PBE+D3(BJ) run on GaAlN2 (P3m1), +1% uniaxial strain along [0001] finished: directional harmonic mean hole mass ⟨1/mh*⟩⁻¹ = 0.607 m_e
PBE run on Cd₂OSe (R-3m, #166) finished: calculated energy band gap = 0.0 eV
PBE+D4 run on trigonal Te (P3121), -2% biaxial strain in the (0001) plane finished: elastic strain energy = 3.857 meV/atom, mean biaxial stress (tension positive) = -0.997 GPa
r2SCAN run on ZrSnGeSi₃N₈ (R3m, #160), +2.4% strain applied along the [0001] axis finished: unit-cell parameter a = 5.802 Å, c-axis length = 15.07 Å, ρ = 5.430 g cm⁻³, nearest-neighbor distance averaged over all atoms = 1.911 Å, minimum first-shell distance around Ge = 1.852 Å, maximum first-shell bond length around germanium = 1.852 Å
PBE run on Cs₂PtF₆ (caesium hexafluoroplatinate(IV)) (P-3m1, #164) finished: formation enthalpy = -2.2 eV/atom
PBE run on HfSnO₄ (Cmmm, #65), (001) plane strained biaxially by +1% finished: mean atomic volume = 13 Å3/atom
PBE0@PBE run on Te₂MoO₉ (Cmmm, #65), under an applied pressure of 5 GPa finished: calculated energy band gap = 2.5 eV
PET-OMat-S (machine-learned potential) run on As₂Sb₂S₃Te₃ (Cm, #8) (remark: doubtful: it relaxed to a cell whose proportions differ from the given one's by over 8%; without LO-TO splitting) finished: highest optical phonon frequency at Γ = 301 cm⁻¹
HSE06@PBE run on ordered W₀.₅Mo₀.₅O₃ (Amm2, #38), under an applied pressure of 4.5 GPa finished: calculated smallest direct gap = 2.944 eV
r2SCAN run on NiSi2 (Fm-3m) finished: wavenumber of the lowest-lying optical phonon at the Brillouin zone centre (negative if imaginary) = 318.0 cm⁻¹
PBE run on Sn2SSe (Pmm2), +0.75% uniaxial strain along [001] finished: unit-cell parameter a = 4.183 Å, lattice constant b = 5.966 Å, c-axis length = 4.330 Å, ρ = 5.356 g cm⁻³, nearest-neighbor distance averaged over all atoms = 2.846 Å, minimum first-shell distance around Sn = 2.769 Å
MACE-MPA-0 (machine-learned potential) run on GeSi₂O₆ (C222, #21), (100) plane strained biaxially by +3.6% finished: mean atomic volume = 15 Å3/atom
r2SCAN run on TiFe (Pm-3m) finished: DOS near EF (about ±0.2 eV) = 0.192 states/eV per atom, average Fermi velocity = 5.873 10⁵ m/s
PBEsol run on ordered Si₀.₂₅Ge₀.₇₅ (P-4m2, #115) finished: calculated energy band gap = 0.2 eV
SevenNet-0 (machine-learned potential) run on KLaRuO4 (I4mm) (remark: doubtful: the cell is unstable against strain in DFT) finished: GH = 35.06 GPa, Hill-averaged Young's modulus = 94.54 GPa, elastic stiffness coefficient c11 = 142.2 GPa, elastic stiffness coefficient c12 = 60.81 GPa, elastic stiffness coefficient c13 = 83.41 GPa, elastic stiffness coefficient c33 = 234.5 GPa
WC run on YAl₂N₃ (P-3m1, #164) finished: formation enthalpy = -1.3 eV/atom
PW91 run on ReFePdNi5 (P4/mmm) finished: net magnetization = 0.6 Bohr magnetons per atom
PBEsol run on ordered ZnSe₀.₅S₀.₅ (P3m1, #156), +2% strain applied along the [11-20] axis finished: unit-cell parameter a = 3.875 Å, c-axis length = 12.70 Å, ρ = 4.796 g cm⁻³, nearest-neighbor distance averaged over all atoms = 2.361 Å, minimum first-shell distance around Zn = 2.321 Å, maximum first-shell bond length around zinc = 2.447 Å
MACE-MPA-0 (machine-learned potential) run on CdCoO₂ (P-4m2, #115), -1% strain applied along the [110] axis finished: elastic strain energy = 0.169 meV/atom, tension-positive uniaxial stress = -0.372 GPa
PBEsol run on Hf3Co3Ge2Si (P-6) finished: formation enthalpy = -0.8 eV/atom
mBJ run on LiPS₃ (C2/m, #12) finished: electron effective mass m* = 1.60 m_e
PBEsol run on Sr₃Al₂Sn₂ (Immm, #71), (001) plane strained biaxially by +3% finished: mean atomic volume = 32 Å3/atom [measured: unstrained Sr3Al2Sn2 (Immm): volume 31.21 Å³/atom (diffraction)]
SevenNet-l3i5 (machine-learned potential) run on Hf4SO7 (P1) finished: GH = 62.25 GPa, Hill-averaged Young's modulus = 161.4 GPa, ν (Hill average) = 0.297, polycrystalline longitudinal sound velocity = 4.703 km/s, transverse sound velocity vt of the polycrystalline aggregate = 2.528 km/s, Debye temperature from elastic constants = 365.1 K
rSCAN run on Co (cobalt metal) (Fm-3m, #225) finished: mean atomic volume = 11 Å3/atom [measured: volume 11.13 Å³/atom (diffraction)]